C₂₆H₂₈N₄O₂ (P2₁/c, No. 14) was studied in PET-OMat-S+D3(BJ) (machine-learned potential), where its volume equals 9 Å³ per atom. Experimentally, C26H28N4O2 (P21/c) has a volume of 9.32 Å³/atom (243 K, diffraction).
Within GGA-PBEsol, Mg2AgBr5 (Cmcm) is found to have a volume of 27 Å³ per atom.
HgPbTe₂ (C2/m, No. 12) was studied in HSE (remark: doubtful: it includes the strain energy of another functional's geometry), where its formation energy equals -0.2 eV per atom.
Within SevenNet-l3i5 (machine-learned potential), Al₂SSeTe (Cm, No. 8) (fixed Ga₂SSeTe cell) is found to have a bulk modulus of 23 GPa.